Simulation summary

formula  symmetry  system  experimental value  functional  remark  result
Bi1 Sb1 Te3  R3m  two-dimensional crystal, 2-layer-thick film  -  PBE+D3(BJ)  -  cleavage energy 0.5 J/m²
thortveitite-type Cd2As2O7  C2/m  (110) surface, 5.5 Å film  -  GGA-PBE  -  E_vac − E_VBM 7.3 eV
grattarolaite (Fe₃PO₇)  -  neutral Fe vacancy defect (VFe), cell size N_atoms = 33  -  GGA-PBE  not the ground state  average outward displacement of the defect's nearest neighbors 0.351 Å; maximum change in position of a host atom 0.627 Å
monoclinic Ag₂CO₃  -  -  -  GGA-PBEsol  -  shortest nearest-neighbor distance 1.286 Å
Fe1 Nb1 Se4  P6̄m2  Ni atom occupying a Fe lattice site (NiFe), 1-in-4 replacement  -  LDA  doubtful: it includes the strain energy of another functional's geometry  substitutional energy 0.5 eV
Al2 As2 In1 Sb1  Imm2  (100) surface plane, 8.4 Å thick layer  -  GGA-PBEsol  -  surface formation energy 0.6 J/m²
MgO  Fm-3m  -  volume = 9.33 Å³/atom (298 K, diffraction)  GGA-PBEsol  -  average volume per atom 9 A^3/atom
Mo1 Pt2 Si3  Pmc2₁  Ge atom occupying a Si lattice site (GeSi) (next to 2 Mo, 4 Pt and 2 Si), 1-in-12 replacement  -  GGA-PBEsol  -  substitutional energy 0.6 eV
GeSiO4  I41md  (110) surface, 4.3 Å film  -  HSE  -  calculated lowest direct bandgap 5.016 eV
Br2 Ge1 I2 Pb1  P2/m  two-dimensional crystal, 2-layer-thick film  -  HSE03  -  calculated band gap 2.7 eV
F6 Na2 Th1  P6̄2m  neutral Th-on-Na antisite defect (ThNa), cell size N_atoms = 27  -  r2SCAN+rVV10  -  calculated width of the largest electronic gap close to E_F 6.243 eV; calculated occupied-unoccupied gap 0.909 eV
C1 Cs2 Ge1 S1  P6̄m2  (112̄0) surface plane, 5.3 Å thick layer  -  PBE+D3(BJ)  -  calculated band gap 0.0 eV
ordered Zr₀.₅Ti₀.₅O₂  Pmma  -  -  rigid-ion Morse (force field)  -  average volume per atom 13 A^3/atom
ordered MoSe₀.₅Te₁.₅  P3m1  Bi atom occupying a Te lattice site (BiTe) (site 1 of 3), 1-in-12 replacement  -  GGA-PBEsol  doubtful: it includes the strain energy of another functional's geometry  substitutional energy 1.3 eV
Al6 Ti1 W1  P4/mmm  -  -  GGA-PBEsol  -  density of states N(E) averaged over approximately E_F ± 0.4 eV 0.366 states/eV per atom
Cd1 Hg2 Te3  C2  -  -  PET-OMAD-S (machine-learned potential)  -  average volume per atom 30 A^3/atom
S2 Se4 Sn3  R3  two-dimensional crystal, 1 layer thick  -  r²SCAN  -  calculated band gap 1.2 eV
C2 K1 La1 O6  Cm  (010) surface plane, 5.2 Å thick layer  -  PBE+D4  -  conduction band minimum below the vacuum level 2.1 eV
ZrNCl  R-3m  sheet, 2 layers  -  LDA  -  electron effective mass m* 0.58 m0
Pt1 Si1 Zr1  F4̄3m  vanadium atom occupying a Zr lattice site, 1-in-8 replacement  -  GGA-PBE  -  total magnetic moment per cell 1 Bohr magnetons; maximum local spin moment 1.178 Bohr magnetons
Ba3HfZr2O9  P4/mmm  K substituting for Ba (site 1 of 2), 1 in 6  -  GGA-PBE  -  substitutional energy 4.0 eV
C1 N3 Zr4  Pm3̄m  neutral N vacancy defect (VN), cell size N_atoms = 32  -  r²SCAN  -  density of states N(E) averaged over approximately E_F ± 0.4 eV 0.289 states/eV per atom
ferrite (Fe)  -  (001) surface plane, 14.2 Å thick layer  Fe (δ, Im-3m): mean surface energy = 2.08 J/m² (polycrystal)  GGA-PBEsol  doubtful: it includes the strain energy of another functional's geometry  surface formation energy 3.1 J/m²
Se2 Zr1  -  two-dimensional crystal  -  GGA-PBE  -  conduction band minimum below the vacuum level 5.1 eV